Calculated properties

In experiments on unstrained SrRuO3 (Pnma), the volume is 12.08 Å³/atom (diffraction). SrRuO3 (I4/mcm) (-2% uniaxial strain along [001]) was studied in hybrid DFT (HSE06), where its atomic volume equals 11.9 Å3/atom. Within DFT-PBEsol, Cd2SiGePSbAs2 (P1) is found to have an enthalpy of formation of -0.05 eV/atom. tetragonal GaIn3 (I4/mmm) was studied in DFT (r2SCAN) (remark: doubtful), where its mean carrier speed at the Fermi energy equals 14.39 10⁵ m/s. Sn3Te2Se (P-3m1) was studied in DFT (r2SCAN), where its enthalpy of formation equals -0.31 eV/atom. SrThF6 (R-3) was studied in r²SCAN0, where its calculated minimum direct band gap equals 9.977 eV. trigonal SnZrScC (P-3m1) was studied in r²SCAN+SOC, where its enthalpy of formation equals -0.88 eV/atom. When unstrained BeO (hexagonal, P63mc) is measured, the refractive index is 1.719 (293 K). When unstrained BeO (wurtzite, P63mc) is measured, the exciton binding energy is 175 meV, or 0.175 eV. Within G0W0+BSE, β-beryllia (-1% isotropic strain within the (110) plane) is found to have a binding energy of the first direct exciton of 0.743 eV and a real part of the complex refractive index at 589 nm with excitonic effects of 1.704. CoNiCuGa2 (P3m1) was studied in DFT-PBEsol, where its atomic volume equals 12.9 Å3/atom. hexagonal Ti3Zr3Ge2As (P-62m) was studied in DFT (r2SCAN) (remark: without LO-TO splitting), where its highest Γ-point phonon frequency equals 315 cm⁻¹. Within DFT-PBEsol, orthorhombic Ir2MoZr3 (Cmmm) is found to have a θD from elastic constants of 321.7 K. Rb2NaP (P63/mmc) was studied in DFT (r2SCAN), where its lowest optical phonon frequency at Γ (imaginary shown as negative) equals 51.44 cm⁻¹. tetragonal ZrY2As3 (I4/mmm) was studied in HISS, where its bulk modulus B0 equals 99 GPa. triclinic PbSnCl4 (P-1) was studied in DFT-PBEsol (remark: without LO-TO splitting), where its highest Γ-point phonon frequency equals 206 cm⁻¹. Within PET-OMat-S (machine-learned potential), orthorhombic Co4Zr3Ge4 (Immm) (-2.4% isotropic strain within the (001) plane) is found to have an elastic strain energy of 19.08 meV per atom and a mean in-plane stress σ∥ (positive = tensile) of -8.776 GPa. Within DFT (r2SCAN), monoclinic K2RbCsBr4 (P2/m) (at the lattice parameters of CsRbK2Cl4) is found to have a calculated minimum direct band gap of 5.245 eV. VN2S6 (R3) (+0.75% biaxial strain in the (0001) plane) was studied in vdW-DF-cx, where its density of states within about 0.2 eV of the Fermi energy equals 0.401 states/eV per atom. Within r²SCAN+rVV10, monoclinic AlTlSSe (Pm) (remark: doubtful: it includes the strain energy of another functional's geometry) is found to have an enthalpy of formation of -0.56 eV/atom. hexagonal W6Ge2P (P-62m) was studied in PET-OMat-S (machine-learned potential), where its bulk modulus B0 equals 248 GPa. Within hybrid DFT (HSE06), monoclinic Ti2La2GeO9 (C2/m) is found to have an enthalpy of formation of -3.11 eV/atom. Within DFT (r2SCAN), orthorhombic Ni8La2SiGe (Immm) is found to have a density of states within about 0.4 eV of the Fermi energy of 0.604 states/eV per atom, a largest normal-mode wavenumber at the simulation cell's Brillouin-zone center of 345.7 cm⁻¹ and a ΔE_mix vs. Cmmm LaNi4Si and Cmmm LaNi4Ge of 0.070 meV per atom. Within DFT-PBEsol, Sr2PdSn3 (Cm) is found to have an enthalpy of formation of -0.69 eV/atom. Within DFT (r2SCAN), CuPt2Si (C2/m) is found to have a density of states within about 0.2 eV of the Fermi energy of 0.253 states/eV per atom. Within DFT (r2SCAN), monoclinic Hg2Cd4S3TeSe2 (Cm) (-2.4% isotropic strain within the (001) plane) (remark: without LO-TO splitting) is found to have a highest Γ-point phonon frequency of 291 cm⁻¹. Within PET-MAD-S 1.6 (machine-learned potential), CdZn3Se2Te2 (Pm) (-2.4% biaxial strain in the (010) plane) is found to have an elastic strain energy of 9.657 meV per atom and a mean in-plane stress σ∥ (positive = tensile) of -2.378 GPa. Within PET-OMAD-S (machine-learned potential), PtAu2 (P-3m1) is found to have a largest normal-mode wavenumber at the simulation cell's Brillouin-zone center of 170.3 cm⁻¹. Within r²SCAN+SOC, CsRbCa2As2 (P4mm) is found to have an enthalpy of formation of -1.06 eV/atom. orthorhombic AgPdRhTa (Pmmm) was studied in optPBE-vdW, where its density of states within about 0.2 eV of the Fermi energy equals 1.145 states/eV per atom and its mean carrier speed at the Fermi energy equals 2.602 10⁵ m/s. Within r²SCAN+D3(BJ), monoclinic C3BrN (P21/m) (remark: doubtful: it relaxed to a cell whose proportions differ from the given one's by over 8%) is found to have a me* of 1.01 mₑ. tetragonal Pt2PdCoN (P4/mmm) (at the lattice parameters of CoPdNi2N) was studied in WC, where its calculated energy gap equals 0.00 eV. Al6PAs5 (P-4m2) (at 3 GPa) was studied in evGW0@r²SCAN, where its calculated energy gap equals 1.96 eV. Within hybrid DFT (HSE06), tetragonal Mg2SSe (P-4m2) (+1.5% isotropic strain within the (100) plane) is found to have a calculated minimum direct band gap of 3.668 eV. monoclinic Ga2AlK3O6 (C2/m) was studied in hybrid DFT (HSE06), where its atomic volume equals 11.8 Å3/atom.